Computed values

Ba$_2$Pb(TeO$_3$)$_3$ [P3, No. 143], (11-20) slab by r2SCAN+rVV10 => surface energy γ 0.30 J/m^2
NbTeS4 [P-1], wavelength: 633, thickness: 10 by r2SCAN, from the optical spectrum => plasma frequency ω$_p$ of the free electrons 3.36 eV
HgPo [P4$_2$/mnm, No. 136] by r2SCAN+rVV10 => net spin moment 0.00 Bohr magnetons per atom
Ta$_3$W$_2$MoN$_4$ (tantalum tungsten molybdenum nitride) [Amm2, No. 38] by r²SCAN => bulk modulus K 341 GPa
Mg$_2$HgZnS$_4$ (magnesium mercury zinc sulfide) [P222$_1$, No. 17], temperature: 300 by Boltzmann equation in PET-MAD, on a structure that the potential relaxed and DFT didn't => 4ph share of the total scattering rate of heat-carrying phonons at 300 K (phonon BTE with an ML potential) 18.0 %, cutoff MFP giving half of the total lattice thermal conductivity at 300 K by the BTE with a machine-learned force field 11.8 nm, κ$_{ph}$(300 K) along a from Boltzmann transport with a machine-learned force field 2.45 W m-1 K-1, lattice thermal conductivity κ$_b$ at 300 K from BTE calculations with an ML potential 1.75 W m-1 K-1, κ$_L$,c(300 K) from MLIP + phonon BTE 3.01 W m-1 K-1
Be2AlF7 [R-3] by r²SCAN => mean atomic volume 12.6 Å³ per atom
TiVO4 [C2/m] by r2SCAN+U (remark: the magnetic order is undecided) => maximum on-site magnetic moment 0.72 Bohr magnetons, J$_s$ 0.17 T, lowest energy among non-FM spin configurations, referenced to FM 0.0 meV per magnetic atom
Cs$_2$RbHf$_3$Ge$_3$SbO$_{16}$ [Cm, No. 8] by r2SCANh, of the electrons alone, at long wavelengths => optical index n 1.574, linear birefringence 0.015
Ca-Tl-Pb compound Ca$_4$TlPb$_3$ [Im-3m, No. 229] by r2SCAN, for the best-conducting or the mean polarisation => first plasmon energy E$_p$ (best-conducting or mean polarisation) 11.55 eV
ZnPtS$_2$ (zinc platinum sulfide) [P4$_2$/mmc, No. 131], carriers: both by full matrix elements in PBEsol, on HSE06's bands => μ$_e$ from full e–ph matrix elements 270 cm² V⁻¹ s⁻¹
BN [P4$_2$/mnm, No. 136] by r²SCAN => mass density 3.35 g/cm^3, formation energy with respect to competing phases 169 meV atom⁻¹, cohesive energy 6.70 eV per atom; vs measured: BN (cubic (borazon), F-43m): density = 3.45 g/cm³ (single crystal); BN (phase not stated): cohesive energy = 1299 kJ/mol (heats of formation)
TlScS$_2$ (thallium scandium sulfide) [R-3m, No. 166] by r2SCAN+rVV10 => mass density 5.69 g/cm^3, formation energy with respect to competing phases -27 meV atom⁻¹, cohesive energy 4.78 eV per atom
CuAgAsP$_3$ [P2$_1$/c, No. 14] by phonons at Γ and the response to a field (r2SCAN+rVV10) => relative permittivity ε$_r$ (static, AMSET input) 16.6, effective polar optical phonon energy 16 meV
Cs$_2$Rb$_2$Te$_3$S$_3$ [P1, No. 1], (-211) slab by r2SCAN+rVV10 => surface energy γ 0.32 J/m^2
Ti$_2$SiO$_5$ [I4$_1$/amd, No. 141] by r²SCAN => E$_{form}$ -3.09 eV per atom
MgBe$_4$Se$_5$ (magnesium beryllium selenide) [I-4, No. 82], (130) slab by r²SCAN => surface energy γ 0.62 J/m^2
SnONH [C2/m, No. 12] by r2SCAN+rVV10 => mean linear thermal expansion coefficient at 300 K within the full quasi-harmonic approximation (r2SCAN) 7.1 ppm/°C, absolute ratio of negative- to positive-Grüneisen mode contributions to thermal expansion at 300 K, calculated with r²SCAN 3 %, minimum eigenvalue of the thermal expansion tensor at T = 300 K calculated with r2SCAN 4.3 ppm/°C, largest principal thermal expansion coefficient at 300 K calculated with r2SCAN 11.4 ppm/°C
SrV$_2$O$_6$ (strontium vanadium oxide) [C2/m, No. 12] by r²SCAN => bulk modulus K 47 GPa
2H-MoS$_2$ [P6$_3$/mmc, No. 194], temperature: 300 by Boltzmann equation in r2SCAN+rVV10 => average relative linewidth ⟨Γ/ω⟩ at 300 K from the r2SCAN phonon Boltzmann equation 0.20 %, Wigner coherence term as a fraction of the total lattice thermal conductivity at 300 K (r2SCAN, Boltzmann transport) 0.00 %
zavaritskite (BiOF) by r²SCAN => E$_{form}$ -1.95 eV per atom
Hf2ReB2 [P4/mbm], (201) surface by PBEsol => vacuum work function 4.34 eV
Ti2CN [I41/amd] by r²SCAN => mean atomic volume 9.8 Å³ per atom
Ba3Ir2O9 [P63/mmc], (0001) surface by r²SCAN => surface energy γ 0.34 J/m^2
MoTeCl₃O₂F₃ [No. 8] by r2SCAN+rVV10 => theoretical E$_{gap}$ 3.35 eV
Pt7I8Br6 [Cmce] by r²SCAN => mean atomic volume 34.2 Å³ per atom
BiMgSbTeO$_8$ [C2, No. 5] by HSE06 => theoretical E$_{gap}$ 3.50 eV
Li$_2$Cd$_3$SiTe$_6$ [P1, No. 1] by r²SCAN => elastic shear modulus 15 GPa, modulus of elasticity 38 GPa
CuGaGe$_2$P$_4$ [P-42m, No. 111] by HSE06 => theoretical direct band gap 0.93 eV
CaGa$_2$O$_4$ (calcium gallium oxide) [Pnma, No. 62] by r²SCAN => mean atomic volume 12.3 Å³ per atom; vs measured: CaGa2O4 (P21/c): volume = 13.29 Å³/atom (diffraction)
Ti$_6$Ge$_2$N$_9$ [P-3m1, No. 164] by r²SCAN => net spin moment 0.00 Bohr magnetons per atom
MgAl$_2$SiN$_4$ [I-42m, No. 121] by HSE06 => theoretical direct band gap 4.69 eV, mass density 3.22 g/cm^3, formation energy with respect to competing phases 44 meV atom⁻¹
MgAs$_2$Te$_2$Se$_2$ [Pnma, No. 62] by strained cells' levels (r2SCAN, without spin-orbit coupling) => deformation potential Ξ of the conduction band 2.4 eV